Calculated properties

When the (0 1 0) surface of Zr8CN2 in #12 (7.7 Å film) is calculated with DFT-HSE06, the electronic DOS in a window of about ±0.2 eV centered on the Fermi energy is 0.523 states/eV per atom. When Ca3Ni2Zn2Sb4 in #164 is calculated with PBEsol+DMFT, the maximum PM-phase persistent d-shell moment is 0.303 μB and the largest instantaneous d-electron local moment is 0.953 μB. We ran DFT-PBEsol on TaCo8 in #139 and found that its calculated E_gap is 0.0 eV. We ran DFT-HSE06 on a neutral Pt monovacancy (VPt) (4-fold site) in Ca2Pt3NiGe4 in #115 (30-atom cell) and found that its electronic DOS in a window of about ±0.4 eV centered on the Fermi energy is 0.380 states/eV per atom. We ran DFT-HSE06 on the (1 1 0) surface of Y2PtIn in #123 (5.0 Å film) and found that its electronic DOS in a window of about ±0.2 eV centered on the Fermi energy is 0.669 states/eV per atom. We ran DFT-r2SCAN on Ga2Te5 in #36 and found that its calculated E_gap is 1.0 eV. Experimentally, Ga2Te5 (I4/m) has a smallest direct gap of 1.36 eV (film, optical absorption corrected for scattering). We ran DFT-r2SCAN on I substituting for Cl in CsCdCl2Br in P4/mmm (1 in 12) and found that its calculated largest E_g near the Fermi energy is 1.676 eV and its calculated energy separation between the highest filled and lowest empty states is 1.676 eV. When Ni2Se3 in #167 is calculated with HISS, the calculated E_gap is 0.0 eV. We ran PET-OMAD-S (machine-learned potential) on the (1 0 0) surface of RuGeSi in #129 (10.2 Å film) and found that its surface energy per unit area is 1.3 J m⁻². We ran HISS on the (1 0 0) surface of AcZnPO in #129 (10.2 Å film) and found that its calculated E_gap is 1.9 eV. When the (1 1 0) surface of Gd2AgZn in #123 (5.1 Å film) is calculated with BEEF-vdW, the electronic DOS in a window of about ±0.2 eV centered on the Fermi energy is 2.191 states/eV per atom, the spin polarization around the Fermi energy is -27.73 % and the maximum local spin moment is 6.830 μB. When the (10-10) surface of Mg3RhAg2 in P-3m1 (3.9 Å film) is calculated with DFT-r2SCAN, the electronic DOS in a window of about ±0.2 eV centered on the Fermi energy is 0.315 states/eV per atom.